{"compound": "TlCdSbTe", "space_group": "#160", "method": "DFT-PBEsol", "volume [Å³ per atom]": 35.6}
{"compound": "LiHfPtGa", "space_group": "F-43m", "method": "WC", "volume [Å³ per atom]": 15.4}
{"compound": "chalcopyrite AgAlS2", "space_group": "I-42d", "method": "PBEsol+D3(BJ)", "volume [Å³ per atom]": 20.1, "experimental value": "volume 20.80 Å³/atom (diffraction)"}
{"compound": "MgBr₂", "space_group": "#186", "method": "PET-OMAD-S+D3(BJ) (machine-learned potential)", "volume [Å³ per atom]": 24.8}